Computed values

We ran HSE12s on CsAlTe2 (C2/c) and found that its reciprocal of the direction-averaged inverse hole effective mass is 0.974 m₀.
We ran GGA-PBEsol on La$_{2}$AlGaO$_{6}$ (#148) and found that its ΔH$_{f}$ is -3.08 eV atom⁻¹.
Experiment gives InN (F-43m) a highest zone-centre phonon of 457 cm⁻¹ (film, Raman scattering). When wurtzite indium mononitride (#186) (-0.8% uniaxial strain along [11-20]) is calculated with r2SCAN meta-GGA (remark: without LO-TO splitting), the maximum zone-center phonon frequency (no LO-TO splitting) is 576 cm^-1.
When Ti$_{2}$TaGe$_{3}$ (#47) is calculated with r2SCAN-L, the V/N is 16.1 Å³/atom.
We ran DD-PBE0 on Rb4Br2IClF4 (Amm2) and found that its calculated lowest direct band-gap energy E$_{dir}$ is 5.369 eV.
When AuRhS$_{2}$ (#166) is calculated with r2SCAN meta-GGA, the average electron effective mass is 0.35 m₀.
As measured, CuAlO2 (R-3m) has a highest zone-centre phonon of 767 cm⁻¹ (delafossite, powder, Raman spectroscopy). When delafossite copper aluminum dioxide (#166) is calculated with r2SCAN meta-GGA (remark: without LO-TO splitting), the maximum zone-center phonon frequency (no LO-TO splitting) is 773 cm^-1.
We ran GGA-PBEsol on CoZn$_{3}$Te$_{4}$ (#111) and found that its ΔH$_{f}$ is -0.20 eV atom⁻¹.
We ran optB86b-vdW on ZrTaSi (#129) (remark: doubtful) and found that its density of electronic states g(E) within roughly 0.2 eV on either side of the Fermi level is 0.404 states/eV per atom.
We ran r2SCAN+D3(BJ)-ATM on Fr$_{2}$PI$_{5}$ (#107) and found that its V/N is 48.5 Å³/atom.
We ran r2SCAN meta-GGA on CuNi$_{2}$Co$_{3}$ (#123) and found that its density of electronic states g(E) within roughly 0.2 eV on either side of the Fermi level is 0.574 states/eV per atom, its spin polarization near E$_{F}$ is -56.41 % and its maximum local spin moment is 1.991 Bohr magnetons.
We ran GGA-PBEsol on Sc$_{2}$RuIr (#123) and found that its density of electronic states g(E) within roughly 0.4 eV on either side of the Fermi level is 0.526 states/eV per atom, its Hill-averaged shear modulus G$_{H}$ is 78.71 GPa, its isotropic Young's modulus in the Voigt–Reuss–Hill (VRH) scheme is 204.8 GPa, its highest Gamma-point phonon wavenumber of the calculated cell is 295.2 cm^-1, its energy relative to the composition-weighted average of ScIr and ScRu in their Pm-3m forms is -39.47 meV atom⁻¹ and its VRH Poisson's ratio is 0.301.
In the lab, CoSi2 (Fm-3m) at ambient pressure shows a volume of 12.87 Å³/atom (diffraction). When CoSi$_{2}$ (cobalt disilicide) (#140) (at 4.5 GPa) is calculated with HSE06 hybrid DFT, the V/N is 11.4 Å³/atom.
When Rb2NaP (P63/mmc) (-0.75% biaxial strain in the (0001) plane) is calculated with DD-RSH-CAM, the calculated lowest direct band-gap energy E$_{dir}$ is 1.165 eV.
We ran r2SCAN meta-GGA on PtZnAg$_{2}$ (#187) (on the lattice of PtAuAg2) and found that its density of electronic states g(E) within roughly 0.2 eV on either side of the Fermi level is 0.353 states/eV per atom, its direction-averaged ω$_{p}$ is 7.151 eV, its intraband plasma frequency ω$_{p}$ (E ∥ ab) is 7.927 eV, its intraband plasma energy for polarisation parallel to the c axis is 5.266 eV, its product of resistivity and electron mean free path, averaged over directions is 9.404 10⁻¹⁶ Ω m² and its bulk resistivity × MFP, basal plane is 7.608 10⁻¹⁶ Ω m².
We ran GGA-PBEsol on Sr$_{2}$ZnO$_{3}$ (#71) and found that its reciprocal of the direction-averaged inverse hole effective mass is 1.568 m₀, its Hill-averaged shear modulus G$_{H}$ is 50.97 GPa, its isotropic Young's modulus in the Voigt–Reuss–Hill (VRH) scheme is 131.1 GPa, its VRH Poisson's ratio is 0.286 and its polycrystalline longitudinal elastic wave velocity v$_{l}$ is 5.585 km s⁻¹.